Simulation summary

## 15R-carborundum, +0.5% biaxial strain in the (0001) plane
MEAM (force field) results
V/N: 10.4 Å³/atom
observed: unstrained SiC (P3m1): volume 10.33 Å³/atom (diffraction)

## ordered BeZnS₁.₅Se₀.₅ in P3m1
PBE results
V/N: 18.1 Å³/atom

## GeSb2Se4 in I-4m2
PBE results
V/N: 26.6 Å³/atom

## SrTiSi2 in Pmc21, at 8 GPa
PBE results
V/N: 19.8 Å³/atom

## TaW₂O₈ in Amm2
PET-OMat-S (machine-learned potential) results
V/N: 12.2 Å³/atom

## GaAlBN₃ in P3m1
PET-MAD-S 1.6 (machine-learned potential) results
V/N: 9.2 Å³/atom

## EuAu₂Sn in Fm-3m, -2.4% biaxial strain in the (110) plane
MACE-MPA-0 (machine-learned potential) results
V/N: 22.9 Å³/atom

## rock-salt ZrN in Fm-3m
PBEsol results
V/N: 11.8 Å³/atom
observed: volume 11.99 Å³/atom (diffraction)

## Sc2AsPO8 in I-4m2, +0.75% biaxial strain in the (001) plane
r²SCAN results
V/N: 11.2 Å³/atom

## NbReS₂Se₂ in P-6m2, +3% biaxial strain in the (0001) plane
r2SCAN+D3(BJ) results
V/N: 21.0 Å³/atom

## Ir₂Pd in I4/mmm, +1.6% biaxial strain in the (001) plane
SCAN results
V/N: 14.2 Å³/atom

## monostrontium ruthenate in I4/mcm, -1% biaxial strain in the (001) plane
PBEsol results
V/N: 11.8 Å³/atom
observed: unstrained SrRuO3 (Pnma): volume 12.08 Å³/atom (diffraction)

## chalcopyrite AISe in I-42d, at 6 GPa
PBEsol results
V/N: 25.0 Å³/atom
observed: AgInSe2 (I-42d) at ambient pressure: volume 27.00 Å³/atom (diffraction)

## ordered FeSe₀.₅Te₀.₅ in Pmmn, -2.4% uniaxial strain along [001]
PBEsol results
V/N: 15.8 Å³/atom

## Na2MgSn in P63/mmc, -1% uniaxial strain along [0001]
WC results
V/N: 27.4 Å³/atom
observed: unstrained Na2MgSn (P63/mmc): volume 27.85 Å³/atom (293 K, diffraction)

## Sn₂Hf₄C₃Ge₃ in P3m1
rev-vdW-DF2 results
V/N: 20.2 Å³/atom

## CoNi3 in P63/mmc
PBEsol results
V/N: 10.4 Å³/atom

## zinc-blende cadmium(II) selenide
PBEsol results
V/N: 28.3 Å³/atom
observed: CdSe (P63mc): volume 28.05 Å³/atom (diffraction)

## Zr2SSe3 in P3m1
rev-vdW-DF2 results
V/N: 24.6 Å³/atom

## spinel dimagnesium silicate
rigid-ion Morse (force field) results
V/N: 9.7 Å³/atom
observed: volume 9.36 Å³/atom (diffraction)

## ordered SnS₀.₅Se₁.₅ in C2/m
SevenNet-0+D3(BJ) (machine-learned potential) results
V/N: 24.2 Å³/atom

## In₂Ga₅N₇ in I-4m2, +0.8% biaxial strain in the (001) plane
SevenNet-0+D3(BJ) (machine-learned potential) results
V/N: 12.7 Å³/atom

## tin(II) oxide in Pmn2₁, +2% uniaxial strain along [001]
revPBE+D3(BJ) results
remark: doubtful: it relaxed to a cell whose proportions differ from the given one's by over 8%
V/N: 17.8 Å³/atom
observed: unstrained SnO (P4/nmm): volume 18.13 Å³/atom (296 K, diffraction)

## ordered Ba₀.₅Sr₀.₅TiO₃ in Amm2
WC results
V/N: 12.3 Å³/atom